When monoclinic InAlO3 (C2/m, no. 12) is calculated with SevenNet-0 (machine-learned potential) (remark: without LO-TO splitting), the highest zone-center phonon is 743 cm-1.
When In3Cu5O4 (C2/m) is calculated with vdW-DF-cx, the formation energy is -0.42 eV/atom.
When hexagonal GaN (P-6m2, no. 187) is calculated with PBEsol, the density of states within about 0.2 eV of the Fermi level is 0.278 states/eV per atom, the mean Fermi velocity is 4.991 10⁵ m/s and the energy relative to the wurtzite structure is 831.8 meV/atom.
When trigonal Ga4Te2SeS (P3m1, no. 156) is calculated with PBE+D3(BJ), the mean distance to the nearest neighbour is 2.502 Å, the lattice constant a is 3.899 Å, the lattice constant c is 16.15 Å and the mean distance from the Ga site to its 4 nearest neighbours is 2.530 Å.
When YAgGe (P-62m) (-3% uniaxial strain along [11-20], other dimensions held) is calculated with PBE, the energy relative to the unstrained cell is 9.158 meV/atom and the uniaxial stress, positive in tension is -4.847 GPa.
We ran MACE-MPA-0 (machine-learned potential) on orthorhombic WCoCuAl (Pmm2, no. 25) (remark: doubtful: it relaxed to a cell whose proportions differ from the given one's by over 8%) and found that its bulk modulus is 219 GPa.
We ran PBEsol on ZrVWC2 (R3m) (-1.2% biaxial strain in the (0001) plane) and found that its strain normal to the (0001) plane is 0.906 %.
We ran LDA on ZnTe (F-43m) (-3% biaxial strain in the (110) plane, other dimensions held) and found that its energy relative to the unstrained cell is 21.85 meV/atom and its mean in-plane stress, positive in tension is -4.519 GPa.
When orthorhombic ReMoO6 (Pmm2, no. 25) is calculated with WC, the volume is 13.5 Å³/atom.
When HfSnO4 (P2/c) is calculated with PBEsol, the computed smallest direct gap is 3.405 eV.
When tetragonal La2NiZnSb4 (P-4m2, no. 115) is calculated with PBEsol, the volume is 24.0 Å³/atom.
When hexagonal In2SeS (P-6m2, no. 187) is calculated with PET-OMAD-S+D3(BJ) (machine-learned potential), the lowest optical phonon at the zone centre (negative if imaginary) is 26.09 cm⁻¹.
When tetragonal WO3 (P4/ncc) (+1.5% biaxial strain in the (100) plane) is calculated with PET-OMAD-S (machine-learned potential), the volume is 14.0 Å³/atom. As measured, unstrained WO3 (P4/ncc) has a volume of 13.74 Å³/atom (diffraction).
When anti-NiAs-type NbN is calculated with AM05, the density of states within about 0.2 eV of the Fermi level is 0.300 states/eV per atom, the mean Fermi velocity is 4.336 10⁵ m/s and the energy relative to the rocksalt structure is -22.67 meV/atom.
When rhombohedral Hf4CrCN4 (R3m, no. 160) is calculated with PBE, the density of states within about 0.2 eV of the Fermi level is 0.248 states/eV per atom, the spin polarisation near the Fermi level is -11.35 % and the largest spin moment on one atom is 2.163 μB.
We ran PBEsol on hexagonal Pd6ZnBBi (P-6, no. 174) and found that its volume is 14.7 Å³/atom.